AM05 gives Cr2Te3 (space group R-3) (on the lattice of Ti2Te3) a density of states within about 0.2 eV of the Fermi level of 0.314 states/eV per atom, a spin polarisation near the Fermi level of 79.47 % and a largest spin moment on one atom of 3.375 μB. Measurements on unstrained Cr2Te3 (trigonal, Cr-deficient NiAs-type, P-31c) find an ordered moment of 2.6 μB (for Cr, neutron diffraction). PBEsol predicts that Sr₂Pt₃LiAs₄ (space group P-4m2) (at the lattice parameters of Sr₂Pt₃LiSb₄) (remark: doubtful) has a density of states within about 0.2 eV of the Fermi level of 0.353 states/eV per atom. r2SCAN predicts that TiIrCuAl₅ (space group P3m1) (+2% (0001) biaxial strain) has a density of states within about 0.2 eV of the Fermi level of 0.501 states/eV per atom, an energy relative to the unstrained cell of 7.871 meV/atom and a mean in-plane stress, positive in tension of 3.711 GPa. r²SCAN+SOC predicts that Zr3Ir2RhGa3 (space group P-62m) has a density of states within about 0.2 eV of the Fermi level of 0.486 states/eV per atom.